Computed values

Compound; Symmetry; System; Method; Remark; Result; measured
TaMnCo₂; #225; Mo_Mn defect, substituted fraction x = 1/8; OFR2; doubtful: it includes the strain energy of another functional's geometry; substitutional energy 1.13 eV; -
AuAlS₂; #84; V_Al⁰ defect, periodic cell with 32 atoms; GGA-PBEsol; -; "total spin moment per cell 3 Bohr magnetons; largest single-site spin moment (m_max) 0.315 Bohr magnetons"; -
(101̄0) V₂FePt₆ surface; #189; 19.1 Å thick layer; r2SCAN+rVV10; not the ground state; work function 5.11 eV; -
LiGaSi₂O₆ clinopyroxene; #15; Bi_Si defect, substituted fraction x = 1/8; PBEsol+D3(BJ); -; "total spin moment per cell 1 Bohr magnetons; largest single-site spin moment (m_max) 0.238 Bohr magnetons"; -
SrCa₄Mg; -; thin (110)-oriented layer, with a thickness of about 8 Å, orientation given in the ordered crystal's own axes; rMS-RPBEl; -; work function 2.66 eV; -
NiFe; -; thin (110)-oriented layer, ~10 Å thick ({110} of the parent cubic lattice), outermost Fe replaced by Mn; GGA-PBEsol; -; calculated energy gap 0.00 eV; -
Zn2GeSiP4; I-4; B substituting for Si, 1 in 4; r²SCAN; -; "unit-cell parameter a 5.356 Å; cell parameter along the c axis 10.52 Å; average bond length at the dopant site (4 nearest neighbors) 2.029 Å; volume change per atom -2.650 %"; -
Ga₂TeS; #8; Ga_S⁰ defect (site 3 of 3), periodic cell with 36 atoms; HSE06+D3(BJ); -; "calculated max. energy gap near EF 0.365 eV; calculated HOMO-LUMO gap 0.000 eV"; -
KLiZnTe2; C2/m; (100) surface, 6.0 Å film; DFT-LDA; -; calculated lowest direct bandgap 1.534 eV; -
Mg2Pb2SnS5; R3m; (11-20) surface, 3.9 Å film; HSE; -; calculated energy gap 3.09 eV; -
NaFe₂BiO₆; #146; V_Na⁰ defect, periodic cell with 40 atoms; r²SCAN; -; "average nearest-neighbor outward relaxation at the defect site 0.077 Å; maximum host-atom displacement 0.083 Å"; -
(1 0 0) MgLaPdSi₂ surface; #119; 10.4 Å thick layer; HSE; -; N(E) within ~0.2 eV of EF 0.302 states/eV per atom; -
MgCd₂SeTe₂; #44; Hg_Cd defect (next to 2 Se and 2 Te), substituted fraction x = 1/10; r²SCAN; -; "unit-cell parameter a 4.519 Å; lattice parameter b 4.528 Å; cell parameter along the c axis 18.95 Å; average bond length at the dopant site (4 nearest neighbors) 2.778 Å; volume change per atom 0.123 %"; -
PdCu₄In; #216; Mg_In defect, substituted fraction x = 1/4; GGA-PBEsol; -; substitutional energy -0.38 eV; -
Zr₃C₂; #166; V_Zr⁰ defect (6-fold site), periodic cell with 35 atoms; GGA-PBEsol; -; N(E) within ~0.4 eV of EF 0.607 states/eV per atom; -
InGaNAs; Pmm2; neutral In vacancy, 32-atom cell, from the pure elements; GGA-PBEsol; -; E_form -0.09 eV; -
chalcopyrite CuTlS₂; -; -; vdW-DF2; -; calculated HOMO-LUMO gap 0.000 eV; -
TiIn₃Al₄N₈; #156; -; PET-OMat-S (machine-learned potential); -; E_f -0.76 eV atom⁻¹; -
Ba3Ga3Si2TaO14; P321; -; HSE; -; "unit-cell parameter a 8.553 Å; cell parameter along the c axis 5.192 Å"; a = 8.515, c = 5.192 Å (298 K, diffraction)
Rb₃KCu₂P₂; #6; -; WC; -; "calculated max. energy gap near EF 1.072 eV; calculated HOMO-LUMO gap 1.072 eV"; -
(1 0 0) CaAg₂Ga₂ surface; #129; 6.4 Å thick layer; r²SCAN; doubtful; N(E) within ~0.2 eV of EF 0.405 states/eV per atom; -
Mg2Pd4AuBi; R-3m; neutral Mg-on-Bi antisite, 32-atom cell; HSEsol; -; N(E) within ~0.4 eV of EF 0.320 states/eV per atom; -
Ga5P4As; I-4m2; (100) surface, 7.8 Å film; GGA-PBEsol; -; electron affinity (EA) 4.21 eV; -
(1 0 0) RbNa₂NiO₂ surface; #139; 6.9 Å thick layer; HSE; -; largest single-site spin moment (m_max) 0.951 Bohr magnetons; -